Q: What does r2SCAN give for SnHfO4 in Cmmm?
A: The total magnetic moment per atom is 0.00 μ_B/atom.

Task: estimate the HSE06 result for alpha-strontium pyrovanadate in P-1.
Answer: calculated bandgap 5.05 eV
Measurements on it find a band gap of 2.97 eV (powder, UV-visible absorption edge).

Q: What does r²SCAN+rVV10 give for Bi2PbO5 in Pnma?
A: The atomic volume is 15.7 A^3/atom.

Task: estimate the r²SCAN+D4 result for α-bismuth.
Answer: bulk modulus K 32 GPa
When it is measured, the bulk modulus is 31.5 GPa (I).

Q: What does G₀W₀@r²SCAN give for SnGe2O6 in C2/c?
A: The onset energy of fast electron-initiated impact ionization (G0W0) is 14.05 eV, the calculated G₀W₀ QP energy gap taken as input to the ionization rates is 5.15 eV, the G0W0 onset energy for rapid impact ionization by hot holes is 16.8 eV and the G0W0 electron lifetime at 15 eV above the CBM is 5.40 fs.

Task: estimate the r²SCAN, from the optical spectrum result for PdAg2S in Cmcm.
Answer: plasma frequency of the conduction electrons 2.25 eV

Task: estimate the HSE06 result for potassium trisulfide in Cmc21.
Answer: calculated minimum direct energy gap 2.43 eV

Q: What does r2SCAN give for Zr2HfSi2 in P4/mbm?
A: The crystal density is 7.50 g/cm3, the decomposition energy ΔE_d (compound minus competing phases) is -9 meV atom⁻¹, the cohesion energy is 6.34 eV per atom and the electronic density of states at the Fermi level N(E_F) is 0.72 per eV per atom.

Q: What does HSE06 give for K3Au3Sb2 in R-3m?
A: The calculated minimum direct energy gap is 1.56 eV.

Task: estimate the r²SCAN+rVV10 result for Sr3Ga2As4 in C2/c.
Answer: crystal density 4.86 g/cm3, decomposition energy ΔE_d (compound minus competing phases) -7 meV atom⁻¹ and cohesion energy 3.74 eV per atom
When it is measured, the density is 4.847 g/cm³ (single crystal, 200 K, calculated from X-ray cell).

Q: What does r2SCAN give for the (111) face of SnIn4S4 in Pa-3?
A: The surface energy γ is 0.51 J m-2.

Task: estimate the r2SCAN result for CdCu2SiSe4 in I-42m.
Answer: total magnetic moment per atom 0.00 μ_B/atom

Q: What does r2SCAN give for Sn2Te3 in R-3m?
A: The atomic volume is 32.8 A^3/atom.

Q: What does Boltzmann equation in r²SCAN give for TaCuAg2Te4 in P-42m?
A: The ratio of coherence conductivity κ_c to total lattice thermal conductivity κ_L at 300 K (BTE with the r2SCAN functional) is 1.49 %, the κ_L,max/κ_L,min (r2SCAN, 300 K) is 1.38, the lattice thermal conductivity along the least conductive direction at 300 K (r2SCAN) is 2.37 W m-1 K-1, the mean phonon Γ/ω (r2SCAN, 300 K) is 2.5 % and the κ_l,avg (300 K, phonon BTE, r2SCAN) is 2.67 W m-1 K-1.

Task: estimate the a thermal average over PBEsol's bands (fitted to HSE06's) result for zinc blende magnesium sulphide (carriers: both).
Answer: conduction-band conductivity mass m*_σ based on HSE06 band energies 0.279 m_e

Task: estimate the Boltzmann equation in r²SCAN result for dolomite calcium magnesium carbonate.
Answer: ratio of coherence conductivity κ_c to total lattice thermal conductivity κ_L at 300 K (BTE with the r2SCAN functional) 5.05 %, lattice thermal conductivity anisotropy ratio κ_max/κ_min at 300 K (BTE, r2SCAN) 1.22, lowest directional κ_L at 300 K (r2SCAN, phonon BTE) 6.25 W m-1 K-1, mean relative phonon linewidth at 300 K (BTE, r2SCAN) 1.79 % and r2SCAN direction-averaged lattice thermal conductivity κ_L at 300 K 7.17 W m-1 K-1
Experimentally, CaMg(CO3)2 (R-3) has a thermal conductivity of 5.1 W/(m K) (polycrystal, 308 K, measured on a machined disk).

Task: estimate the r2SCAN result for Ga3VO7 in R3m.
Answer: maximum directional lattice thermal conductivity at 300 K from the Boltzmann transport equation with r2SCAN 4.24 W m-1 K-1

Q: What does r²SCAN+rVV10 give for the (112) surface of La2CuSb4 in P-4m2?
A: The surface energy γ is 0.94 J m-2.

Q: What does r2SCAN give for Ni2Pr6N in C2/m (remark: 4f moments left out; the magnetic order is undecided)?
A: The total magnetic moment per atom is 0.07 μ_B/atom.

Q: What does r²SCAN+rVV10 give for Zn2Sr3P4 in C2/m?
A: The total magnetic moment per atom is 0.00 μ_B/atom.

Task: estimate the Boltzmann equation in r²SCAN+U result for FeMg2O4 in Cmmm (remark: without scattering by spins).
Answer: ratio of maximum to minimum directional lattice thermal conductivity at 300 K from the Boltzmann transport equation with r2SCAN+U 2.74, lattice thermal conductivity along the least conductive direction at 300 K (BTE, r2SCAN+U) 14.63 W m-1 K-1 and κ_l,avg at T = 300 K from r²SCAN+U 23.7 W m-1 K-1

Q: What does r2SCAN give for AcN in Fm-3m?
A: The bulk modulus K is 112 GPa.

Task: estimate the r²SCAN+rVV10 result for Ga4Sb3As in I-42m (remark: without LO-TO splitting).
Answer: ω_max(Γ) 247 cm-1

Q: What does vdW-DF-cx give for β-arsenic(III) telluride in R-3m?
A: The total magnetic moment per atom is 0.00 μ_B/atom.

Q: What does r²SCAN, with independent particles give for GaMnV6 in P4/mmm?
A: The imaginary refractive index k of the film at 248 nm is 3.07 and the refractive index n of the film at 248 nm is 1.51.

Q: What does HSE06 give for CdAg2SiS4 in Pmn21?
A: The highest zone-centre vibrational wavenumber from HSE06, excluding the LO shift is 528 cm-1, the HSE06 differential Raman cross section per unit volume of the most intense peak between 150 and 450 cm⁻¹ is 272.8 10⁻⁹ per cm and steradian, the HSE06 Raman efficiency summed over all non-longitudinal modes between 150 and 450 cm⁻¹ is 1102.8 10⁻⁹ per cm and steradian, the area of the most intense Raman band in the 150–450 cm⁻¹ range as a percentage of the full-spectrum area (HSE06) is 20 % and the wavenumber of the most intense Raman band in the 150–450 cm⁻¹ region at the HSE06 level is 397 cm-1.

Q: What does HSE06 give for Ho5CuS4 in I4/m (temperature: 300)?
A: The proportion of heat-carrying phonon scattering due to 4-phonon interactions at 300 K (Peierls-Boltzmann equation, HSE06 hybrid functional) is 20.0 % and the κ-weighted median phonon MFP (HSE06, BTE, 300 K) is 139.7 nm.

Q: What does r2SCAN give for LaMg3Ir in P21/m?
A: The width of the energy window where the principal components of Re ε differ in sign is 0.00 eV, the C* is 3, the color coordinate L* is 82, the a* value is -1, the CIE b* is 3 and the minimum plasma energy over polarizations is 2.75 eV.

Task: estimate the r2SCAN result for NiNb3 in Pm-3n.
Answer: ρ_ph(300 K) along the best-conducting direction (r2SCAN, SOC-corrected where applicable) 98.24 micro-ohm cm

Task: estimate the r2SCAN result for the (20-21) face of Co3GdB2 in P6/mmm.
Answer: E_vac − E_F 3.66 eV

Task: estimate the r2SCAN result for Zn4MgTe5 in I-4 (temperature: 300).
Answer: r2SCAN BTE lattice thermal conductivity along c at 300 K 13.41 W m-1 K-1

Q: What does AMSET without the carriers' screening of phonons (r²SCAN's bands fitted to HSE06's, with spin-orbit coupling) give for CdCu2SiTe2Se2 in Fmm2?
A: The polar optical phonon (POP) fraction of intrinsic hole scattering at 300 K is 97 %, the ratio of the maximum p-type power factor along the best axis to the worst-axis power factor at the same carrier concentration (AMSET, 300 K) is 2.6, the p-type PF_max (AMSET, best axis, 300 K) is 11.0 μW/(cm K²), the AMSET electrical conductivity at 300 K for a hole concentration of 10¹⁹ cm⁻³ is 106 S/cm and the hole mobility at p = 10¹⁹ cm⁻³ and 300 K (AMSET) is 66 cm2/V·s.